Calculated properties

CaSO4 (space group F-43m), -1% uniaxial strain along [111]; RPBE; energy relative to the unstrained cell: 0.267 meV/atom; uniaxial stress, positive in tension: -0.250 GPa
Sr2RuSnO6 (space group C2/m); PBEsol; density of states within about 0.2 eV of the Fermi level: 0.487 states/eV per atom; spin polarisation near the Fermi level: -99.33 %; largest spin moment on one atom: 1.330 μB
CuSn4 (space group Ccce), -1% biaxial strain in the (001) plane; RPBE; energy relative to the unstrained cell: 1.625 meV/atom; mean in-plane stress, positive in tension: -0.885 GPa
aluminum thiophosphate (AlPS4) (space group #112), biaxially strained by +2% in the (001) plane; PBE+D3(BJ); volume: 23.7 Å³/atom; vs experiment: unstrained AlPS4 (P222): volume 23.99 Å³/atom (diffraction)
AlBN2 (space group Pmmn), at 2 GPa; rev-vdW-DF2; lowest optical phonon at the zone centre (negative if imaginary): -357.6 cm⁻¹
Bi5SbSe2Te7 (space group P3m1), -0.5% biaxial strain in the (0001) plane; r2SCAN+D3(BJ); volume: 33.0 Å³/atom
lithium tantalate (LiTaO3) (space group #63); r²SCAN; volume: 14.0 Å³/atom; vs experiment: LiTaO3 (R3c): volume 10.57 Å³/atom (293 K, diffraction)
CoNiAl (space group #216); SevenNet-0 (machine-learned potential); shear modulus (Hill average): 33.73 GPa; Young's modulus (Hill average): 93.89 GPa; elastic constant C11: 183.0 GPa; elastic constant C12: 125.2 GPa; elastic constant C44: 37.42 GPa; Poisson's ratio (Hill average): 0.392
T′-lanthanum cuprate, at 2 GPa; PBE; volume: 14.4 Å³/atom; vs experiment: La2CuO4 (Cmce) at ambient pressure: volume 13.58 Å³/atom (diffraction)
FePd4 (space group #166); EAM (force field) (remark: without LO-TO splitting); highest zone-center phonon frequency: 237 cm-1
ordered GaP0.25As0.5Sb0.25 (space group #38); GFN1-xTB (tight binding) (remark: without LO-TO splitting); highest zone-center phonon frequency: 284 cm-1
Rb2WO4 (space group Fd-3m); PBE; volume: 20.5 Å³/atom; vs experiment: Rb2WO4 (C2/m): volume 20.38 Å³/atom (diffraction)
Mn3PtN (space group #166), at 8 GPa; SevenNet-0 (machine-learned potential); volume: 10.3 Å³/atom; vs experiment: Mn3PtN (Pm-3m) at ambient pressure: volume 12.53 Å³/atom (diffraction)
SrTaP2Cl (space group #46), biaxially strained by +3.6% in the (001) plane; r²SCAN; calculated band gap: 0.00 eV
Be3CdO4 (space group Pm), on the lattice of Be3ZnO4; GW (G₀W₀@PBE); calculated band gap: 4.48 eV
sodium bromide (NaBr) (space group #225), in the unit cell of NaCl; PBEsol0; calculated band gap: 6.65 eV; vs experiment: unstrained NaBr (NaCl structure, Fm-3m): band gap 7.5 eV (approximate value)
ordered PbSnSe1.5Te1.5 (space group #8); LDA; volume: 28.0 Å³/atom
CuPt7 (space group Fm-3m), +1% uniaxial strain along [110], other dimensions held; PBEsol; mean distance to the nearest neighbour: 2.746 Å; shortest distance from Pt to its first shell of neighbours: 2.746 Å; longest distance from Pt to its first shell of neighbours: 2.774 Å
HfSSe (space group #156), biaxially strained by +3% in the (0001) plane; PBE+D3(BJ); strain normal to the (0001) plane: -1.319 %
PtPdGe2 (space group #26); SevenNet-l3i5 (machine-learned potential); formation energy: -0.48 eV/atom
MgH2 (space group Pnma); r²SCAN; volume: 8.1 Å³/atom; vs experiment: MgH2 (P42/mnm): volume 10.27 Å³/atom (diffraction)
W2MoGe2Si4 (space group #8); PET-OMAD-S (machine-learned potential); lowest optical phonon at the zone centre (negative if imaginary): 123.1 cm⁻¹
InScO3 (space group #156), biaxially strained by +1.2% in the (11-20) plane; r²SCAN (remark: doubtful); hole mass (harmonic mean over directions): 1.335 m_e
CoRh2CuAl8 (space group Cmmm), -3% biaxial strain in the (100) plane; PBE; lattice constant a: 5.553 Å; lattice constant b: 8.246 Å; lattice constant c: 8.222 Å; density: 4.801 g/cm³; mean distance to the nearest neighbour: 2.461 Å; shortest distance from Al to its first shell of neighbours: 2.429 Å